DFT results

compound	space group	case	functional	result	expt.
CO	Pnma, orthorhombic	under 0.5 GPa pressure	SCAN0	photon energy at which the absorption coefficient reaches 10 μm⁻¹ 8.725 eV; optical extinction coefficient at a wavelength of 589 nm 0.000	-
Hf2PbSrO6	Pmma, orthorhombic	Pmma-ordered, unlike-pair fraction 33%	GGA-PBEsol	photon energy at which the absorption coefficient reaches 10 μm⁻¹ 4.115 eV; optical reflectance for 589 nm light 17.70 %; refractive index n (λ = 589 nm) 2.452; optical extinction coefficient at a wavelength of 589 nm 0.000; refractive index n (λ = 193 nm) 2.233; optical extinction coefficient at a wavelength of 193 nm 1.669	-
GeO	P4/nmm, tetragonal	-	r2SCAN+rVV10	photon energy at which the absorption coefficient reaches 10 μm⁻¹ 2.913 eV; optical reflectance for 589 nm light 24.70 %; refractive index n (λ = 589 nm) 2.976; optical extinction coefficient at a wavelength of 589 nm 0.000; refractive index n (λ = 193 nm) 2.264; optical extinction coefficient at a wavelength of 193 nm 1.660	GeO (amorphous): refractive index = 1.78
Zn3Mg2S4Te	R3m, rhombohedral	-	r²SCAN	photon energy at which the absorption coefficient reaches 10 μm⁻¹ 3.855 eV; optical reflectance for 589 nm light 17.67 %; refractive index n (λ = 589 nm) 2.450; optical extinction coefficient at a wavelength of 589 nm 0.006; refractive index n (λ = 193 nm) 2.369; optical extinction coefficient at a wavelength of 193 nm 2.007	-
Xe	Im-3m, cubic	under 1 GPa pressure	HISS	photon energy at which the absorption coefficient reaches 10 μm⁻¹ 8.622 eV; optical reflectance for 589 nm light 5.325 %; refractive index n (λ = 589 nm) 1.600; optical extinction coefficient at a wavelength of 589 nm 0.000; refractive index n (λ = 193 nm) 1.798; optical extinction coefficient at a wavelength of 193 nm 0.000	Xe (solid, Fm-3m) at ambient pressure: refractive index = 1.485 (at 589 nm, 80 K)
RaO	P63/mmc	-	DD-r2SCANH	photon energy at which the absorption coefficient reaches 10 μm⁻¹ 5.045 eV; optical reflectance for 589 nm light 11.21 %; refractive index n (λ = 589 nm) 2.007; optical extinction coefficient at a wavelength of 589 nm 0.000; refractive index n (λ = 193 nm) 2.551; optical extinction coefficient at a wavelength of 193 nm 0.629	-
VAlO4	I4_1/amd, tetragonal	-	HSE	photon energy at which the absorption coefficient reaches 10 μm⁻¹ 4.734 eV; optical reflectance for 589 nm light 12.29 %; refractive index n (λ = 589 nm) 2.080; optical extinction coefficient at a wavelength of 589 nm 0.000; refractive index n (λ = 193 nm) 2.070; optical extinction coefficient at a wavelength of 193 nm 0.697	-
SO2	Aea2, orthorhombic	+1.6% strain along the [100] axis, no transverse cell relaxation	r2SCAN+D3(BJ)	photon energy at which the absorption coefficient reaches 10 μm⁻¹ 3.829 eV; optical reflectance for 589 nm light 7.734 %; refractive index n (λ = 589 nm) 1.770; optical extinction coefficient at a wavelength of 589 nm 0.000; refractive index n (λ = 193 nm) 1.197; optical extinction coefficient at a wavelength of 193 nm 0.049	SO2 (Aea2): refractive index = 1.48 (film, at 670 nm, 85 K, two-angle laser interferometry)
LiNbO3-type ZnGeO3	R3c	-0.8% biaxial strain in the (11-20) plane	r²SCAN	photon energy at which the absorption coefficient reaches 10 μm⁻¹ 4.290 eV; optical reflectance for 589 nm light 12.21 %; refractive index n (λ = 589 nm) 2.074; optical extinction coefficient at a wavelength of 589 nm 0.000; refractive index n (λ = 193 nm) 2.310; optical extinction coefficient at a wavelength of 193 nm 0.490	-
RhCoNaF6	P312, trigonal	-	GGA-PBEsol	photon energy at which the absorption coefficient reaches 10 μm⁻¹ 5.314 eV; optical reflectance for 589 nm light 6.660 %; refractive index n (λ = 589 nm) 1.658; optical extinction coefficient at a wavelength of 589 nm 0.201; refractive index n (λ = 193 nm) 1.869; optical extinction coefficient at a wavelength of 193 nm 0.914	-
α-SnSe	-	[100]–[010] shear strain: +2.4%	r2SCAN+rVV10	photon energy at which the absorption coefficient reaches 10 μm⁻¹ 1.556 eV; optical reflectance for 589 nm light 47.61 %; refractive index n (λ = 589 nm) 4.802; optical extinction coefficient at a wavelength of 589 nm 1.732; refractive index n (λ = 193 nm) 0.976; optical extinction coefficient at a wavelength of 193 nm 2.258	unstrained SnSe (Pnma): refractive index = 3.8 (at 589 nm)
pyrochlore Sn2Bi2O7	-	uniaxial strain ∥ [110]: -2%	HSE	photon energy at which the absorption coefficient reaches 10 μm⁻¹ 4.745 eV; optical reflectance for 589 nm light 15.26 %; refractive index n (λ = 589 nm) 2.282; optical extinction coefficient at a wavelength of 589 nm 0.000; refractive index n (λ = 193 nm) 2.751; optical extinction coefficient at a wavelength of 193 nm 1.397	-
CuRuC5N6O	I4mm, tetragonal	-	GGA-PBEsol	photon energy at which the absorption coefficient reaches 10 μm⁻¹ 2.821 eV; optical reflectance for 589 nm light 11.28 %; refractive index n (λ = 589 nm) 2.010; optical extinction coefficient at a wavelength of 589 nm 0.042; refractive index n (λ = 193 nm) 1.696; optical extinction coefficient at a wavelength of 193 nm 0.820	-
Tl2GeClBr3	Immm, orthorhombic	-	DFT-LDA	photon energy at which the absorption coefficient reaches 10 μm⁻¹ 2.226 eV; optical reflectance for 589 nm light 24.62 %; refractive index n (λ = 589 nm) 2.920; optical extinction coefficient at a wavelength of 193 nm 1.311	-
In2CaF4	I4/mmm	-	GW (G₀W₀@PBEsol)	photon energy at which the absorption coefficient reaches 10 μm⁻¹ 3.311 eV; optical reflectance for 589 nm light 17.47 %; refractive index n (λ = 589 nm) 2.437; optical extinction coefficient at a wavelength of 589 nm 0.000; refractive index n (λ = 193 nm) 0.957; optical extinction coefficient at a wavelength of 193 nm 0.773	-
B6NP5	Pmm2, orthorhombic	biaxially strained by -1.5% in the (001) plane	DD-RSH-CAM	photon energy at which the absorption coefficient reaches 10 μm⁻¹ 4.211 eV; optical reflectance for 589 nm light 24.63 %; refractive index n (λ = 589 nm) 2.970; optical extinction coefficient at a wavelength of 589 nm 0.003; refractive index n (λ = 193 nm) 4.455; optical extinction coefficient at a wavelength of 193 nm 1.710	-